Computed values

Calculations on alpha-germanium selenide with r2SCANh yield a calculated least direct gap of 1.53 eV. In experiments on it, the smallest direct gap is 1.21 eV (orthorhombic layered, 300 K, photoreflectance).
Calculations on KGaSnSe₄ (space group I222) with DFT-PBE yield a lattice constant a of 6.532 Å, a lattice constant b of 8.542 Å and a lattice constant c of 8.501 Å.
With optB86b-vdW, Reuss's bound, as under hydrostatic pressure, we obtain for A-lanthanum oxide a bulk modulus of 114 GPa. In the lab, it shows a bulk modulus of 113 GPa (A-type hexagonal).
Calculations on wurtzite GaN (space group P63mc) with r2SCANh (remark: the highest polar mode's) yield a TO phonon at Γ of 563 cm⁻¹. When it is measured, the zone-centre TO phonon is 16.5 THz.
With DFT-PBE, we obtain for NdB4 (space group P4/mbm) a formation energy of -0.6 eV per atom. Measurements on it find a formation enthalpy of -266 kJ/mol, or -0.552 eV per atom (give or take 0.016, at 298 K).
Calculations on CdCl2 (space group R-3m) with r2SCAN+rVV10 (remark: without LO-TO splitting) yield a highest zone-center phonon of 233 cm⁻¹.
With BLYP, we obtain for Sc₂Co (space group I4/mcm) a volume of 19 Å³ per atom. In the lab, it shows a volume of 19.04 Å³/atom (diffraction).
Calculations on 1:2 ordered perovskite barium magnesium tantalate with DFT-PBE yield an electronic permittivity of 4.56.
With PBEsol with its own U and V, we obtain for spinel cadmium ferrite (r2SCAN+U relaxed structure) a spin moment of Fe of 3.95 μB.
With r2SCAN0, we obtain for orthorhombic LaGaO3 (space group Pnma) a calculated least direct gap of 6.91 eV. Measurements on it find a band gap of 4.4 eV (orthorhombic perovskite).
With DFT (r2SCAN), we obtain for Na (space group Im-3m) a longitudinal speed of sound of 3.38 km/s, a transverse speed of sound of 1.70 km/s and a Debye temperature of 157 K. In experiments on it, the longitudinal speed of sound is 3200 m/s (bcc), the transverse speed of sound is 1.7 km/s (293 K) and the Debye temperature is 158 K (low temperature limit).
With QSGW, we obtain for tetragonal CsAuI₃ perovskite (space group I4/mmm) (geometry optimized at the r²SCAN+rVV10 level) a calculated least direct gap of 1.26 eV. When it is measured, the band gap is 1.31 eV (mixed-valence double perovskite, direct).
With hybrid DFT (HSE06), we obtain for beta-beryllium iodide (remark: it relaxed far from the starting structure) a formation energy of -0.7 eV per atom. When BeI2 (phase not stated) is measured, the formation enthalpy is -192.5 kJ/mol (298.15 K).
Calculations on ZnSc₂S₄ thiospinel (at the r2SCAN geometry) with G₀W₀@r2SCAN yield a calculated band gap of 2.1 eV. In experiments on it, the band gap is 2.07 eV (powder, diffuse reflectance).
Calculations on PrAlO3 (space group R-3c) with PBE+D3 yield an isotropic shear modulus of 117 GPa, an isotropic Young's modulus of 292 GPa, an isotropic Poisson's ratio of 0.248, an elastic constant C11 of 349 GPa, an elastic constant C12 of 130 GPa and an elastic constant C13 of 93.5 GPa.
Calculations on CsCl-type RhGa with DFT-PBE yield a volume of 14 Å³ per atom. In experiments on it, the volume is 13.55 Å³/atom (diffraction).
With vdW-DF2, we obtain for V₂GeC MAX phase a formation energy of -0.3 eV per atom.
Calculations on Sr₅Nb₄O₁₅ (space group P-3c1) with PBE0 yield an electronic permittivity of 4.19.
With DFT-PBEsol, we obtain for WB4 (space group P63/mmc) a bulk modulus of 308 GPa. In experiments on WB4 (hexagonal hP10, P63/mmc), the bulk modulus is 262.5 GPa (single crystal, 295 K, single-crystal X-ray diffraction under pressure to 54 GPa).
With RPBE, we obtain for rocksalt lithium bromide a static dielectric constant of 28. In experiments on it, the static permittivity is 13.2 (table mostly at 300 K).
With hybrid DFT (HSE06), we obtain for IrS₂ (iridium disulfide) (space group Pnma) a calculated least direct gap of 1.47 eV. Experimentally, it has an optical gap of 0.9 eV (298 K).
Calculations on YCu₂ (space group Imma) with rVV10 yield a formation energy of -0.3 eV per atom.
Calculations on rocksalt calcium oxide (space group Fm-3m) with r2SCAN+rVV10 yield a volume of 14 Å³ per atom. As measured, it has a volume of 13.95 Å³/atom (298 K, diffraction).
Calculations on rhombohedral boron carbide (space group R-3m) with DFT (LDA) yield an elastic constant C33 of 542 GPa, an elastic constant C44 of 143 GPa and an elastic constant C66 of 195 GPa.
Calculations on chalcopyrite magnesium silicon phosphide with rev-vdW-DF2 yield a calculated band gap of 1.3 eV. When it is measured, the band gap is 2.34 eV (chalcopyrite, UV-vis-NIR transmittance).
With r2SCAN0, we obtain for double perovskite Ca₂AlTaO₆ a volume of 11 Å³ per atom.
Calculations on rocksalt barium sulfide (space group Fm-3m) (geometry optimized at the r²SCAN+rVV10 level) with G₀W₀@r2SCAN yield a calculated band gap of 3.9 eV. Experimentally, it has a band gap of 3.81 eV (an indirect gap, at an unstated temperature).
With vdW-DF2, we obtain for Cs₂CuCl₄ (cesium tetrachlorocuprate) (space group Pnma) a formation energy of -1.7 eV per atom.
With r2SCAN0, we obtain for thenardite (sodium sulfate) (space group Fddd) a static dielectric constant of 5. In the lab, it shows a static permittivity of 7.9 (298 K).
Calculations on K₂CuGa₃Se₆ (space group C2/c) with optB86b-vdW yield a calculated least direct gap of 1.16 eV.
With vdW-DF3-opt2, we obtain for pyrite-type platinum diantimonide a longitudinal speed of sound of 4.22 km/s, a transverse speed of sound of 2.35 km/s and a Debye temperature of 271 K. Experimentally, it has a Debye temperature of 330 K (pyrite, single crystal, 0 K, calorimetric, approximate).
With r2SCANh, we obtain for Na₂In₂GeSe₆ (space group Cc) a formation energy of -0.9 eV per atom.